Calculations on trigonal Cd$_3$Mg$_3$SeTe$_5$ (space group P3m1) (+2.4% biaxial strain in the (10-10) plane) with r2SCAN yield an electron band mass of 0.16 m_0. With SCAN, we obtain for orthorhombic AsGaIn$_2$P$_2$ (space group Imm2) a hole conductivity effective mass (directional harmonic mean) of 0.156 m_0. Calculations on orthorhombic GeSc$_2$SeTe$_3$ (space group Imm2) with PBEsol (remark: doubtful: the gap is so narrow that the bands may be inverted) yield a hole conductivity effective mass (directional harmonic mean) of 0.409 m_0. With MACE-MPA-0+D3(BJ) (machine-learned potential), we obtain for hexagonal AlBN$_2$ (space group P-6m2) a minimum optical phonon frequency ω$_{min}$ at the Γ point (imaginary modes negative) of -288.3 cm-1. Calculations on GdAu3Al7 (space group R-3c) with PBEsol+U yield a density of electronic states g(E) within roughly 0.4 eV on either side of the Fermi level of 0.197 states/eV per atom, an electron spin polarization in an energy window around E$_F$ of -4.13 % and a maximum local spin moment of 6.923 μB. Calculations on high quartz (silicon dioxide) with revPBE yield a relative energy E$_{rel}$ (reference: P41212 structure) of 16.49 meV per atom. With rSCAN, we obtain for a free-standing 2D crystal of STeTi (+1.5% uniaxial strain in its plane, at right angles to a shortest lattice vector) a work function Φ of 5.18 eV. Calculations on orthorhombic Al$_3$As$_2$GaSb$_2$ (space group Pmm2) with SevenNet-l3i5 (machine-learned potential) yield an arithmetic mean of the Voigt and Reuss shear moduli of 23.25 GPa, a Young's modulus (Voigt–Reuss–Hill average) of 61.33 GPa, a ν$_{VRH}$ of 0.319, a H$_V$ (empirical estimate) of 3.511 GPa, a longitudinal sound speed in the polycrystalline material of 4.577 km s⁻¹ and a polycrystalline transverse sound velocity of 2.361 km s⁻¹. Calculations on orthorhombic GeNi$_2$Si (space group Pmc2$_1$) (+3% uniaxial strain along [100]) with MACE-MPA-0 (machine-learned potential) yield a volume of 12.9 Å³/atom. With optB86b-vdW, we obtain for KCu3MnS4 (space group P-43m) a computed E$_{gap}$ of 0.00 eV. In experiments on unstrained HfO2 (phase not stated), the smallest direct gap is 5.9 eV. Calculations on tetragonal hafnia (space group P4$_2$/nmc) (-0.5% biaxial strain in the (001) plane) with PBEsol yield a computed direct band gap of 4.674 eV. With PBE, we obtain for cubic Al$_3$Fe$_2$Si (space group Fd-3m) a maximum local spin moment of 0.000 μB. Calculations on PbAsO3 (space group Fm-3m) with PBEsol yield a heat of formation of -1.08 eV atom⁻¹. Calculations on a free-standing 2D crystal of Hf$_2$S$_{10}$Zr$_3$ (+1.2% biaxial strain in its plane) with HSE06@PBE yield a valence band maximum below the vacuum level of 7.08 eV. Calculations on a sheet of WTeSe (+2.25% biaxial strain in its plane) with PBEsol yield a minimum optical phonon frequency ω$_{min}$ at the Γ point (imaginary modes negative) of 77.36 cm-1. With PBE, we obtain for MgAl2ZrO6 (space group R32) a heat of formation of -2.97 eV atom⁻¹. As measured, TiO2 (P42/mnm) has a band gap of 3.05 eV (rutile, 298 K). Calculations on rutile titania with HSEsol yield a computed E$_{gap}$ of 3.28 eV. Calculations on tetragonal GeO$_8$Si$_3$ (space group P-4m2) (at 9 GPa) with SevenNet-0 (machine-learned potential) yield a volume of 17.1 Å³/atom. With PBEsol, we obtain for tetragonal Hf$_2$LiO$_6$Sb (space group I-42m) an electron band mass of 0.47 m_0. Calculations on tetragonal AuInSe$_2$ (space group I4/mcm) with PW91 (remark: doubtful) yield a density of electronic states g(E) within roughly 0.2 eV on either side of the Fermi level of 0.158 states/eV per atom. Calculations on trigonal HgMn$_3$S$_2$Te$_2$ (space group P3m1) with PBEsol (remark: doubtful) yield a density of electronic states g(E) within roughly 0.2 eV on either side of the Fermi level of 0.378 states/eV per atom and an electron spin polarization in an energy window around E$_F$ of -49.26 %. Calculations on hexagonal AlV (space group P-6m2) (+4.5% biaxial strain in the (0001) plane, other dimensions held) with PET-OMat-S (machine-learned potential) yield a minimum optical phonon frequency ω$_{min}$ at the Γ point (imaginary modes negative) of 185.2 cm-1. Calculations on orthorhombic VW (space group Cmmm) (-3% biaxial strain in the (001) plane) with PBE yield a density of electronic states g(E) within roughly 0.2 eV on either side of the Fermi level of 0.856 states/eV per atom, a mean magnitude of the group velocity on the Fermi surface of 5.150 10⁵ m/s, a strain energy of 32.21 meV per atom and an average in-plane stress (tensile positive) of -11.80 GPa. Calculations on trigonal C$_2$GeSi$_2$Sn (space group P3m1) (+1.6% uniaxial strain along [11-20]) with PBE yield a density of electronic states g(E) within roughly 0.4 eV on either side of the Fermi level of 0.118 states/eV per atom. Measurements on B4Nb3 (Immm) find a = 3.137, b = 3.305, c = 14.82 Å (diffraction, on the paper's own axes) and a density of 7.33 g/cm³ (D7b, orthorhombic). With PBE, we obtain for orthorhombic B$_4$Nb$_3$ (space group Immm) a lattice constant a of 3.148 Å, a lattice constant b of 3.307 Å, a unit-cell parameter c of 14.12 Å, a mass per unit volume of 7.276 g cm⁻³, an average nearest-neighbor distance of 2.074 Å and a d$_{min}$(Nb–first shell) of 2.374 Å. Calculations on AlCu (space group P-6m2) (-1% uniaxial strain along [1-100]) with AM05 yield a density of electronic states g(E) within roughly 0.2 eV on either side of the Fermi level of 0.237 states/eV per atom, a mean magnitude of the group velocity on the Fermi surface of 8.253 10⁵ m/s, a strain energy of 0.282 meV per atom and a longitudinal stress in uniaxial tension (+) or compression (−) of -0.955 GPa. Calculations on trigonal Mo$_2$SSe$_2$Te (space group P3m1) (+1.5% biaxial strain in the (0001) plane) with PBE+D3(BJ) yield a lattice constant a of 3.348 Å, a unit-cell parameter c of 12.71 Å, a mass per unit volume of 6.858 g cm⁻³, an average nearest-neighbor distance of 2.532 Å, a d$_{min}$(Te–first shell) of 2.714 Å and a distance from tellurium to the furthest atom in its first coordination sphere of 2.714 Å. Calculations on trigonal NbO$_6$Zr$_2$ (space group P-3m1) with LAK yield a density of electronic states g(E) within roughly 0.2 eV on either side of the Fermi level of 0.669 states/eV per atom. With LDA, we obtain for hexagonal Mo$_3$Te$_8$W (space group P-6m2) a volume of 24.5 Å³/atom. With PBEsol, we obtain for monoclinic Al$_5$Ga$_3$N$_8$ (space group Cm) a heat of formation of -1.18 eV atom⁻¹. Experimentally, unstrained Pd2Si (P-62m) has a volume of 13.94 Å³/atom (diffraction). With MACE-MPA-0 (machine-learned potential), we obtain for hexagonal palladium silicide (space group P-62m) (-3% biaxial strain in the (0001) plane) a volume of 14.2 Å³/atom. With r2SCAN, we obtain for monoclinic GeNiPt$_3$Si$_3$ (space group Pm) a d$_{min}$(Ge–first shell) of 2.430 Å and a distance from germanium to the furthest atom in its first coordination sphere of 2.645 Å.